Calculated properties

formula; space group; case; method; remark; result; experiment
In3Te4; R-3m, no. 166; -; HISS; -; mean density of states in a window of roughly ±0.4 eV centred on E_F 0.185 states/eV per atom; -
IrAl3; P4_2/mnm, no. 136; (100) surface, 13.1 Å thin film; r²SCAN+D3(BJ); -; workfunction 4.43 eV; -
Sr4Zn3F14; P-62m, no. 189; -; PBEsol; -; formation energy per atom -3.24 eV/atom; -
MgCd2HgTe4; P3m1, no. 156; neutral Mg monovacancy (VMg), 32-atom cell, chemical potentials of the pure elements; MACE-MPA-0 (machine-learned potential); -; ΔE_f 2.37 eV; -
InAl4N2P3; R3m, no. 160; -; r2SCAN; doubtful: the gap is so narrow that the bands may be inverted; m_h* (harmonic average over directions) 0.312 m₀; -
Na2RaSnSe4; I-42m, no. 121; -; PBEsol; -; "elastic constant C44 10.54 GPa; highest Γ-point phonon frequency of the simulation cell 228.5 cm^-1; Voigt-Reuss-Hill Poisson ratio ν_VRH 0.338; longitudinal wave speed c_L in a polycrystal 2.905 km s⁻¹; transverse elastic wave velocity in the polycrystal 1.438 km s⁻¹; Debye temperature from elastic constants 154.4 K"; -
RbMgSb; P4/nmm, no. 129; (100) surface, 7.3 Å thin film; r2SCAN; -; ionization energy 3.57 eV; -
SrRhO6At; P312, no. 149; (11-20) surface, 5.4 Å thin film; PBEsol; -; γ_surf 0.68 J m-2; -
FeCo4Ni; P3m1, no. 156; (11-20) surface, 6.1 Å thin film; r2SCAN; -; workfunction 4.26 eV; -
Zr2V3W; R-3m, no. 166; -; HISS; -; mean density of states in a window of roughly ±0.4 eV centred on E_F 1.171 states/eV per atom; -
Ca6GeO8; Fm-3m, no. 225; -; HISS; -; "calculated largest gap near E_F 5.227 eV; calculated ε(lowest unoccupied) − ε(highest occupied) 5.227 eV"; -
LaCuO3; R-3c; Ag substituting for Cu, 1 in 8; HSE06; doubtful: it includes the strain energy of another functional's geometry; substitution energy E_sub 1.95 eV; -
HfTaSSe3; Pm; -; HSE06+D3(BJ); -; calculated E_gap 0.00 eV; -
zinc-blende lithium bromide; -; neutral Li monovacancy (VLi), 54-site supercell; r2SCAN; -; "net magnetic moment of the simulation cell (spin only) 1 μB; largest local spin magnetic moment μ_spin 0.149 μB"; -
Hf2ZrSSe3Te2; Cm, no. 8; -; PET-OMat-S (machine-learned potential); doubtful: it includes the strain energy of another functional's geometry; mixing energy relative to Hf3SSe3Te2 and Zr3SSe3Te2 in the Cm structure -0.234 meV atom⁻¹; -
Pt5Cu; P4/mmm, no. 123; -; PET-OMat-S (machine-learned potential); -; formation energy per atom -0.05 eV/atom; -
TiMnSb; Pnma; -; TASK; doubtful; magnetic moment 0.66 μ_B/atom; -
W4Mn; I4/m, no. 87; (100) surface, 10.3 Å thin film; PBEsol; doubtful; γ_surf 3.71 J m-2; -
Sn2TeS6; P-31m; Cl substituting for S, 1 in 18; r²SCAN+D3(BJ); -; "lattice parameter a 6.469 angstrom; lattice constant c 5.985 angstrom; mean distance between the dopant and its 3 nearest neighbours 2.795 angstrom; volumetric strain based on volume per atom 1.151 %"; -
wolframite InTaO4; P2/c; C substituting for O (next to 1 In and 2 Ta), 1 in 16; BLYP; -; "net magnetic moment of the simulation cell (spin only) 1.999 μB; largest local spin magnetic moment μ_spin 0.764 μB"; -
PdIn; P2_13, no. 198; -; CHGNet 0.3.0 (machine-learned potential); -; cell volume per atom 18.5 Å3/atom; -
MgCdO2; Pmmn, no. 59; (010) surface, 6.7 Å thin film; HSE06; -; ionization energy 5.70 eV; -
RuRh5Al6; Immm; (001) surface, 18.9 Å film; HSE03; doubtful: it includes the strain energy of another functional's geometry; γ_surf 2.26 J m-2; -
Rb2ZrCl4Br2; I4/m; -; PBEsol; -; calculated smallest direct gap 3.178 eV; Rb2ZrCl4Br2 (alloy, Fm-3m): optical gap = 3.78 eV (optical band gap)